| compound | space group | system | method | result | experiment |
|---|---|---|---|---|---|
| double perovskite Sr2FeSbO6 | P21/c | - | r2SCAN+U | maximum local magnetic moment 4.01 μ_B; Js 0.00 T; magnetic energy difference ΔE = E_other − EFM (lowest-energy other order) -42 meV per magnetic atom | - |
| InAsSe | Pnma | temperature: 300 | r2SCAN+rVV10 | max. principal κL (300 K, BTE, r2SCAN) 9.69 W m-1 K-1; average LTC at 300 K excluding isotope scattering, from r2SCAN Boltzmann transport calculations 4.62 W m-1 K-1; four-phonon (4ph) share of scattering among the phonons responsible for heat transport at 300 K from the Peierls–Boltzmann equation in r2SCAN 12.2 %; phonon mean free path at which the normalized cumulative κL reaches 0.5 (BTE with r2SCAN, T = 300 K) 34.6 nm; κL along a at 300 K (BTE, r2SCAN) 2.29 W m-1 K-1; lattice thermal conductivity along the b axis at 300 K (BTE, r2SCAN) 9.69 W m-1 K-1 | - |
| La3Ga3Al2SnO14 | P321 | - | DD-RSH-CAM with spin-orbit coupling | computed VBM–CBM gap 7.02 eV | - |
| InNb3O9 | P21 | (102)-oriented surface | r2SCAN+rVV10 | surface formation energy 1.01 J m⁻² | - |
| Bi2Cu5B4O14 | P-1 | - | r2SCAN+U | computed VBM–CBM gap 2.17 eV | - |
| MnNi4 | I4/m | - | r2SCAN+DMFT at 600 K with a fixed double counting | relative change in resistivity for a tenfold reduction in the assumed scattering rate 25 %; S²σ (paramagnetic, DMFT, T = 600 K) 0.4 μW/(cm K²); paramagnetic DMFT electronic thermal conductivity at 600 K 24.7 W m-1 K-1 | - |
| strontium magnesium tungstate | I4/m | gap: HSE06, wavelength: 532, thickness: 500 | r²SCAN | computed Kane energy at the minimum direct band gap 0.00 eV | - |
| Pd3B | Pnma | (021)-oriented surface | r²SCAN | workfunction 4.76 eV | - |
| ScPd | Fm-3m | - | r²SCAN | mean atomic volume 19.8 Å³ per atom | ScPd (Pm-3m): volume 17.69 Å³/atom (diffraction) |
| Ta5W4 | I4/mmm | - | r2SCAN+rVV10 | net magnetization 0.00 μB per atom | - |
| Sb2AsTe | R-3m | - | r2SCAN+rVV10 | ρ 6.77 g/cm³; ΔE vs. competing phases 106 meV/atom; cohesion energy 2.74 eV per atom; DOS at the Fermi level 0.63 per eV per atom | - |
| ScAg2Al | Fm-3m | - | r²SCAN | heat of formation -0.33 eV per atom | - |